formula & symmetry & case & method & result & lab value \\
\hline
I6 Te1 Tl2 & P21/c & - & rVV10 & unit-cell edge length a 7.789 Å; lattice constant b 8.315 Å; c-axis lattice parameter 13.716 Å; unit cell parameter beta 123.72 degrees & a = 7.765, b = 8.174, c = 13.756 Å (X-ray powder diffraction, on the paper's own axes) \\
wolframite-type magnesium molybdate & - & - & r²SCANh & mean atomic volume 10.8 A^3/atom & MgMoO4 (C2/m): volume = 13.23 Å³/atom (293 K, diffraction) \\
Heusler Pd2TiIn & - & - & GGA-PBE & E_form -0.57 eV per atom & - \\
L12 scandium trialuminide & Pm-3m & - & HSE06+D3 & unit-cell edge length a 4.021 Å & a = 4.1 Å (Cu3Au type) \\
barium manganese fluoride (BaMnF4) & Cmc21 & - & LAK & calculated direct band gap 3.23 eV & - \\
Eu1 Ge1 S4 Zn1 & Fddd & - & r²SCAN+rVV10 & unit-cell edge length a 12.128 Å; lattice constant b 20.267 Å; c-axis lattice parameter 20.318 Å & a = 12.234, b = 20.398, c = 20.682 Å (296 K, diffraction, on the paper's own axes) \\
NbI5 & P-1 & on the r2SCAN+rVV10 structure & PBE0 & calculated band gap 1.95 eV & NbI5 (phase not stated): band gap = 1.0 eV \\
rutile titanium dioxide & - & - & rVV10 & calculated direct band gap 1.78 eV & smallest direct gap = 3.2 eV (rutile) \\
tetragonal Mn2B & I4/mcm & - & AM05 & spin contribution to the Mn magnetic moment 0.00 Bohr magnetons; spin contribution to the B magnetic moment 0.00 Bohr magnetons & - \\
LiBa4Ga5Se12 & P-421c & - & DFT-LDA & unit-cell edge length a 13.392 Å; c-axis lattice parameter 6.402 Å & a = 13.591, c = 6.515 Å (93 K, diffraction) \\
1T-titanium diselenide & - & - & r²SCANh, Reuss's bound, as under hydrostatic pressure & compression modulus 19 GPa & - \\
monoclinic samarium phosphate & - & - & RPBE & E_form -2.79 eV per atom & formation enthalpy = -1966 kJ/mol (monazite, powder, 298.15 K, high temperature drop solution calorimetry) \\
MgCr2O4 & Cmcm & - & revPBE & compression modulus 171 GPa & bulk modulus = 185.4 GPa (with its pressure derivative fixed at 4, by x-ray diffraction under pressure) \\
paraelectric antimony sulfoiodide & - & - & r²SCANh & calculated band gap 2.43 eV & band gap = 1.89 eV (paraelectric orthorhombic Pnma, single crystal, 300 K, optical absorption spectroscopy) \\
monoclinic zirconia & P21/c & - & r²SCANh & mean atomic volume 11.7 A^3/atom & volume = 11.73 Å³/atom (298 K, diffraction) \\
rock-salt lanthanum monotelluride & Fm-3m & - & r²SCAN+rVV10, Reuss's bound at 300 K & compression modulus 58 GPa & bulk modulus = 60.6 GPa \\